Ge3Si3N8 (P-6), -2% biaxial strain in the (0001) plane by DFT (PBEsol) -> volume 11.0 Å³ per atom
cubic AlN (F4̄3m), +1.5% axial strain in the [111] direction by DFT (PBE) -> lowest optical phonon at the zone centre (negative if imaginary) 623.5 cm⁻¹, mean electronic relative permittivity 4.609, long-wavelength refractive index (mean over directions) 2.147, birefringence (extraordinary less ordinary index) 0.014; vs measured: unstrained AlN (phase not stated): refractive index = 2.2 (single crystal, approximate, nearly constant over 400-600 nm); unstrained AlN (zinc blende, F-43m): electronic permittivity = 4.2
2H-SnS₂, -2% axial strain in the [112̄0] direction by PBE+D3(BJ) (remark: without LO-TO splitting) -> highest zone-center phonon 338 cm⁻¹; vs measured: unstrained SnS2 (P-3m1): highest zone-centre phonon = 339 cm⁻¹ (single crystal, room-temperature far-infrared reflectivity)
MnFeCu3Ni3 (P-4m2), on the lattice of MnFePd3Ni3 by DFT (PBEsol) -> mean distance to the nearest neighbour 2.586 Å, mean distance from the Cu site to its 12 nearest neighbours 2.601 Å